Simulation summary

formula	symmetry	system	expt.	functional	remark	result
Cd2LaRh	Cmcm	uniaxial strain ∥ [010]: +1%	-	GGA-PBEsol	-	volume 22 Å³ per atom
Cr3Al2B2	Cmmm	biaxially strained by -1% in the (001) plane	-	GGA-PBEsol	not the ground state	volume 10 Å³ per atom
wolframite-type GaTaO4	P2/c	biaxially strained by +2% in the (010) plane	unstrained GaTaO4 (P2/c): band gap = 4.61 eV (powder, diffuse reflectance)	HSE06 hybrid DFT	-	calculated band gap 5.0 eV
KGaGeO4	C2	-	-	GGA-PBEsol	-	mean electron mass 0.47 electron masses
α-PbO2-type GeO2	Pbcn	-	bulk modulus = 256 GPa (powder, diamond-anvil X-ray diffraction)	HSE06 hybrid DFT	-	bulk modulus 267 GPa
Co2Pt2PdNi	P4mm	-	-	SCAN+rVV10	-	calculated band gap 0.0 eV
Lu2S3	Fddd	-	-	r2SCAN meta-GGA	-	median energy of the optical transitions 6.349 eV
Ba2Cu2HfS5	C2/m	-	-	HSE06 hybrid DFT	-	calculated band gap 1.1 eV